DFT results

Sb2SeTe2, 2D sheet, 2L, θ = 180°, Se aligned over a subsurface Te atom / PBE+D3(BJ) / calculated band gap 0.38 eV
Cd2ZnMgTe4 (P-4m2, no. 115), superlattice period 2 + 2 / PBE / calculated band gap 1.18 eV
ScSbSe2Te, 2D sheet, untwisted bilayer, Te over deeper-lying Se / r2SCAN (remark: doubtful: so small a gap may close between the k-points) / calculated band gap 0.03 eV
gallium monosulfide (GaS), 2D sheet, two monolayers stacked with a 180° twist, sulfur above sulfur / HSE06@PBE / calculated band gap 3.01 eV
AgNaO (P4/nmm, no. 129), superlattice period 1 + 1 / LDA (VWN) / calculated band gap 0.00 eV
Pd2LaSb2 (P4/nmm, no. 129) / PBE / calculated band gap 0.00 eV [experiment: band gap 0 eV (a metal, no gap)]
Al2SeS, sheet, two layers, turned 180°, Se over S / HSE06 / calculated band gap 2.57 eV
bismuth sulphide (Bi2S3), 2D sheet, bilayer, parallel stacking, S over S / HSE06+D3(BJ) / calculated band gap 1.56 eV
ZrTiNbN3 (P3m1) / PBE / calculated band gap 0.00 eV
hexagonal lanthanum sesquioxide (P-3m1, no. 164) / HSE06@PBE / calculated band gap 5.72 eV [experiment: band gap 6.0 eV (approximate)]
Co2LaGe2 (I4/mmm, no. 139) / r2SCAN / calculated band gap 0.00 eV
NbHfN2 (P-6m2, no. 187) / r2SCAN / calculated band gap 0.00 eV
GeBiSbS4, 2D sheet, bilayer, one layer rotated by 180°, S over deeper-lying S / PBEsol / calculated band gap 0.00 eV
ThPS (P4/nmm) / vdW-DF-cx / calculated band gap 0.00 eV [experiment: band gap 0 eV (metallic, no gap)]
MoTe2, sheet, two layers, parallel, Te over Te / rev-vdW-DF2 / calculated band gap 1.07 eV
Cd2ZnMgO4 (Cm, no. 8), superlattice period 1 + 1 / PBE0@PBE / calculated band gap 2.65 eV
hafnium zirconate (HfZrO4) (Pmma, no. 51), superlattice period 2 + 2 / PBEsol / calculated band gap 3.98 eV
Nb2CaBaO6 (Amm2, no. 38) / LDA / calculated band gap 0.00 eV
BiCd2Ba2AsF2 (P4mm, no. 99), superlattice period 1 + 1 / HSE06+D3(BJ)-ATM / calculated band gap 1.12 eV
Al4IrNiCo2 (P4/mmm, no. 123), superlattice period 1 + 1 / PBEsol / calculated band gap 0.00 eV
AlGaSbAs (Cm, no. 8), superlattice period 2 + 2 / HSE06@PBE / calculated band gap 1.24 eV
BiSbSeTe2, 2D sheet, two monolayers stacked with a 180° twist, tellurium above tellurium / HSE06@PBE / calculated band gap 0.73 eV
antiperovskite CdCNi3 (Pm-3m) / PBEsol / calculated band gap 0.00 eV [experiment: band gap 0 eV (cubic anti-perovskite, a metal, no gap)]
WS2, sheet, two layers, parallel, S over W / SCAN / calculated band gap 1.56 eV